Computed values

crystal	space group	system	experimental value	method	remark	highest-frequency Γ mode without LO–TO splitting [1/cm]
Ba$_2$ZrHfO$_6$	Fm$\bar{3}$m, No. 225	-	-	SevenNet-l3i5 (machine-learned potential)	without LO-TO splitting	787
Ge3Si	P-3m1	+1% biaxial strain in the (11-20) plane	-	PET-OMAD-S (machine-learned potential)	without LO-TO splitting	381
Pd4AuCuSn2	Amm2	-	-	PET-OMat-S (machine-learned potential)	without LO-TO splitting	179
LuBiSc$_2$O$_6$	P4/mmm, No. 123	-	-	MACE-MPA-0 (machine-learned potential)	without LO-TO splitting	786
Ba$_2$AgInO$_4$	P4/mmm, No. 123	-	-	SevenNet-0 (machine-learned potential)	without LO-TO splitting	573
WTaCSi	R3m	-	-	MACE-MPA-0 (machine-learned potential)	without LO-TO splitting	444
Lu$_2$ScInN$_4$	R3m, No. 160	-	-	PET-MAD-S 1.6+D3(BJ) (machine-learned potential)	without LO-TO splitting	637
ScAl3C3	P63/mmc	+2.25% biaxial strain in the (0001) plane	-	DFT-LDA	without LO-TO splitting	813
Si2N2O	Cmc21	+2.4% uniaxial strain along [010]	-	GGA-PBE	without LO-TO splitting	1046
NaCl-type sodium iodide	-	-	NaI (Fm-3m): highest zone-centre phonon = 115 cm⁻¹ (film, far-infrared transmission)	PBE+D3(BJ)	without LO-TO splitting	128
C15 ZrMo$_2$	-	+1.6% biaxial strain in the (001) plane	-	GGA-PBEsol	without LO-TO splitting	325
TiSiC$_2$	R3m, No. 160	-0.8% uniaxial strain along [0001]	-	GGA-PBEsol	without LO-TO splitting	761
InSb$_3$Se$_2$Te$_4$	Cm, No. 8	-	-	MACE-MPA-0+D3(BJ) (machine-learned potential)	without LO-TO splitting	181
zircon-type ScPO4	I41/amd	+1% biaxial strain in the (001) plane	-	GGA-PBE	without LO-TO splitting	1023
In$_2$FBr	P4/mmm, No. 123	-	-	PET-MAD-S 1.6 (machine-learned potential)	without LO-TO splitting	99
TiTa$_2$Nb$_2$N$_5$	R3m, No. 160	-	-	PET-OMat-S (machine-learned potential)	without LO-TO splitting	528